First-principles data

## FePdSb₄ (P2₁2₁2)
r2SCAN results
site magnetic moment (max.): 1.60 Bohr magnetons
μ_0M_s: 0.00 T
magnitude of the spin polarisation of the Fermi-level density of states: 0.00 %
ferromagnetic stabilization energy relative to the lowest competing magnetic order: -50 meV per magnetic atom

## YSc₂Ge (P4/mmm)
r2SCAN results
remark: the magnetic order is undecided
site magnetic moment (max.): 0.26 Bohr magnetons
μ_0M_s: 0.11 T
magnitude of the spin polarisation of the Fermi-level density of states: 27 %
ferromagnetic stabilization energy relative to the lowest competing magnetic order: 0.0 meV per magnetic atom

## MnScMoO4 (Imma)
r²SCAN+U results
site magnetic moment (max.): 4.09 Bohr magnetons
μ_0M_s: 0.00 T
ferromagnetic stabilization energy relative to the lowest competing magnetic order: -82.3 meV per magnetic atom

## MnFeAs₂ (Pmn2₁)
r2SCAN results
site magnetic moment (max.): 3.36 Bohr magnetons
μ_0M_s: 0.19 T
magnitude of the spin polarisation of the Fermi-level density of states: 61 %
ferromagnetic stabilization energy relative to the lowest competing magnetic order: -23.7 meV per magnetic atom

## Mn₃NiSi₄ (P2₁)
r2SCAN results
site magnetic moment (max.): 2.11 Bohr magnetons
μ_0M_s: 0.00 T
magnitude of the spin polarisation of the Fermi-level density of states: 0.00 %
ferromagnetic stabilization energy relative to the lowest competing magnetic order: -10.8 meV per magnetic atom

## Cu₂HfO₅ (C2/m)
r2SCAN results
site magnetic moment (max.): 0.66 Bohr magnetons
magnitude of the spin polarisation of the Fermi-level density of states: 0.00 %

## V₃In₂Sn₅ (Pmc2₁)
r2SCAN results
site magnetic moment (max.): 2.17 Bohr magnetons
μ_0M_s: 0.00 T
magnitude of the spin polarisation of the Fermi-level density of states: 0.00 %

## MgNbSe₃ (P1̄)
r²SCAN+rVV10 results
site magnetic moment (max.): 0.53 Bohr magnetons
μ_0M_s: 0.00 T
magnitude of the spin polarisation of the Fermi-level density of states: 0.00 %
ferromagnetic stabilization energy relative to the lowest competing magnetic order: -5 meV per magnetic atom

## Fe₂AgGe (P3̄)
r2SCAN results
site magnetic moment (max.): 2.73 Bohr magnetons
magnitude of the spin polarisation of the Fermi-level density of states: 1 %

## Co₈Ge (I4/mmm)
PBEsol results
site magnetic moment (max.): 1.46 Bohr magnetons
μ_0M_s: 1.36 T
magnitude of the spin polarisation of the Fermi-level density of states: 57 %
ferromagnetic stabilization energy relative to the lowest competing magnetic order: 87 meV per magnetic atom

## LaCu₆Ta₄Tc₄O₂₄ (P23)
r²SCAN+U results
site magnetic moment (max.): 1.55 Bohr magnetons
μ_0M_s: 0.00 T

## Ru₂SiO₇ (I4̄m2)
r²SCAN+rVV10 results
site magnetic moment (max.): 0.72 Bohr magnetons
μ_0M_s: 0.00 T
ferromagnetic stabilization energy relative to the lowest competing magnetic order: -50 meV per magnetic atom

## RbBa3Ni2Ir2O12 (P-6m2)
r2SCAN results
remark: the magnetic order is undecided
site magnetic moment (max.): 1.75 Bohr magnetons
μ_0M_s: 0.30 T
magnitude of the spin polarisation of the Fermi-level density of states: 100 %
ferromagnetic stabilization energy relative to the lowest competing magnetic order: 0.0 meV per magnetic atom

## NaFe₄Sb₁₂ (Cm)
r2SCAN results
site magnetic moment (max.): 2.32 Bohr magnetons
μ_0M_s: 0.00 T
magnitude of the spin polarisation of the Fermi-level density of states: 20 %
ferromagnetic stabilization energy relative to the lowest competing magnetic order: -43 meV per magnetic atom
measured: NaFe4Sb12 (Im-3): ordered moment 0.25 μB (for Fe)

## LiCuMg3Ni3O8 (R-3m)
r²SCAN+U results
site magnetic moment (max.): 1.70 Bohr magnetons
μ_0M_s: 0.64 T
ferromagnetic stabilization energy relative to the lowest competing magnetic order: 1 meV per magnetic atom

## MnGe2O6 (P42/mnm)
r2SCAN results
site magnetic moment (max.): 2.48 Bohr magnetons
μ_0M_s: 0.00 T
ferromagnetic stabilization energy relative to the lowest competing magnetic order: -1 meV per magnetic atom